Computed values

## TiO2 in P3221, biaxially strained by +1.6% in the (0001) plane, cell otherwise fixed
PBE0 results
calculated E_g^dir: 5.518 eV
experiment: unstrained TiO2 (anatase, I41/amd): smallest direct gap 3.5 eV

## olivine-type Mg2SnS4
HSE06@PBE results
calculated E_g^dir: 3.100 eV
experiment: band gap 2.05 eV (orthorhombic, approximate)

## AlIn2Ga3N6 in Cm
HSE06@PBE results
calculated E_g^dir: 2.056 eV

## HfTiO4 in C2, +2% biaxial strain in the (001) plane, other dimensions held
B3LYP results
calculated E_g^dir: 4.873 eV

## InGaS3 in Cm, +1.5% biaxial strain in the (010) plane
DFT-LDA results
calculated E_g^dir: 0.980 eV
experiment: unstrained InGaS3 (P61): band gap 2.73 eV (imaging spectroscopic ellipsometry)

## scheelite-type YAsO4
HSE06 hybrid DFT results
calculated E_g^dir: 5.800 eV

## fluorite-type SrCl2, +1% biaxial strain parallel to (001)
GW (G₀W₀@PBE) results
calculated E_g^dir: 7.881 eV
experiment: unstrained SrCl2 (Fm-3m): band gap 7.5 eV

## inverse spinel MgGa2O4 in Imma
DFT (PBE) results
calculated E_g^dir: 2.656 eV

## TeSe11 in C2, +1.2% biaxial strain parallel to (001)
HSE06@PBE results
calculated E_g^dir: 1.051 eV

## YSc2In2N5 in R3m, biaxially strained by +3% in the (0001) plane, cell otherwise fixed
DFT (PBE) results
calculated E_g^dir: 1.726 eV

## NaSbSeTe, two-dimensional (2D) nanosheet, uniaxial strain of +1.2% parallel to the shortest primitive vector
RPBE results
calculated E_g^dir: 0.675 eV

## Sr2HfZrO6 in Pmm2
DFT (PBE) results
calculated E_g^dir: 3.872 eV

## tausonite (SrTiO3), under uniaxial strain of +0.5% in the [001] direction
r²SCAN0 results
calculated E_g^dir: 4.633 eV
experiment: unstrained SrTiO3 (cubic perovskite, Pm-3m): smallest direct gap 3.77 eV (single crystal, 300 K, spectroscopic ellipsometry)

## fluorite CaF2
DFT-LDA results
calculated E_g^dir: 7.658 eV
experiment: smallest direct gap 12.1 eV (far-UV reflectance)

## Ag6STeCl2 in C2
HSE06@PBE results
calculated E_g^dir: 1.411 eV

## PbSb2O6 in P-31m
DFT (PBE) results
calculated E_g^dir: 2.350 eV